Computed values

compound & space group & case & observed & theory & result \\
\hline
(01$\bar{1}$)-oriented triclinic AgPtF$_{6}$ surface & P$\bar{1}$, #2 & top layer F, then F and 2 F & - & DFT-r2SCAN & theoretical band gap energy at the crystal face 0.00 eV \\
cubic Bi$_{3}$Al$_{5}$O$_{12}$ & Ia$\bar{3}$d, #230 & substitutional Cr impurity at the Al site, Wyckoff 24d, x = 0.38, y = 0, z = 0.25 & - & DFT-HSE06 & acceptor ionization energy (0/1-) 2.73 eV; E$_{c}$ − ε(0/1-) 1.63 eV; ε(1-/3-) − E$_{v}$ 3.74 eV; E$_{c}$ − ε(1-/3-) 0.62 eV \\
monoclinic Ca$_{5}$Si$_{2}$N$_{6}$ & C2/m, #12 & - & volume 14.34 Å³/atom (293 K, diffraction) & DFT-r2SCAN & volume per atom 14 A^3/atom \\
YCo(CN)6 & P63/mmc & (11-20) surface, ending in 2 C over 2 N and YCoC2N2 & - & DFT-r2SCAN & WF 4.3 eV \\